Calculated properties

silver sulfide bromide [#221]; DD-r2SCANH with spin-orbit coupling; computed band gap Eg 2.37 eV; vs observed: Ag3SBr (cubic anti-perovskite, Pm-3m): band gap 0.97 eV (film, photothermal deflection spectroscopy)
KSrTaO4 [Cmcm]; HSE06 hybrid DFT; computed band gap Eg 4.29 eV
magnesium boron nitride [#187]; HSE06 hybrid DFT; computed band gap Eg 2.61 eV
Rb3ZnF5 [#123]; HSE06 hybrid DFT; computed band gap Eg 6.76 eV
AcSI [#166]; HSE06 hybrid DFT; computed band gap Eg 4.03 eV
magnesium fluorosilicate [#149]; r2SCAN meta-GGA; computed band gap Eg 8.99 eV
Cu3AsSe3 [R-3]; r2SCANh; computed band gap Eg 0.86 eV
GdPdCd [#189]; DFT (PBE); computed band gap Eg 0.00 eV
alpha-iron(III) fluoride; HSE06 hybrid DFT; computed band gap Eg 5.46 eV
Rb2PtSe2 [#36]; r2SCAN+rVV10; computed band gap Eg 1.29 eV
CsThBrCl4 [#14]; r2SCAN+rVV10; computed band gap Eg 4.34 eV
LiNb3O2N2 [#194]; HSE06 hybrid DFT; computed band gap Eg 0.00 eV
Cs2NiAuO4 [#2]; r2SCAN+U; computed band gap Eg 1.48 eV
NaLi2TaO4 [Pmn21]; HSE06 hybrid DFT; computed band gap Eg 6.33 eV
antimony(III) chloride [#217]; HSE06 hybrid DFT; computed band gap Eg 4.17 eV
manganese(III) arsenate [#2]; r2SCAN+U; computed band gap Eg 2.38 eV
Cs2CaThO4 [#58]; DD-RSH-CAM with spin-orbit coupling; computed band gap Eg 5.33 eV
Na2PdO3 [C2/m]; DFT (PBE); computed band gap Eg 1.02 eV
potassium pentafluoromanganate(III) [#2]; r2SCAN+U+rVV10; computed band gap Eg 2.10 eV
Cs2MgBrCl3 [#62]; HSEsol; computed band gap Eg 6.01 eV
BaNiSi2O6 [#139]; HSE06 hybrid DFT; computed band gap Eg 3.88 eV
lutetium oxybromide [#129]; r2SCAN meta-GGA; computed band gap Eg 4.90 eV
chalcopyrite magnesium silicon arsenide [#122]; r2SCANh; computed band gap Eg 1.96 eV; vs observed: band gap 1.83 eV
Y2AlO3Cl3 [#12]; HSE06 hybrid DFT; computed band gap Eg 5.16 eV
BaNiO2 [#63]; PBE+U; computed band gap Eg 2.34 eV
AgAuCl2 [#12]; HSE06 hybrid DFT; computed band gap Eg 3.30 eV
MgInGaTe4 [I-4]; r2SCAN+rVV10; computed band gap Eg 1.71 eV
Mg4CdS5 [#87]; HSEsol; computed band gap Eg 2.96 eV
TlCu2Br3 [#63]; HSE06 hybrid DFT; computed band gap Eg 3.19 eV
BiCdS2Br [#12]; HSE06 hybrid DFT; computed band gap Eg 2.61 eV
CaZrTeO6 [#149]; HSE06 hybrid DFT; computed band gap Eg 4.56 eV
Fe3Co4Ge [P4/mmm]; r2SCAN meta-GGA; computed band gap Eg 0.00 eV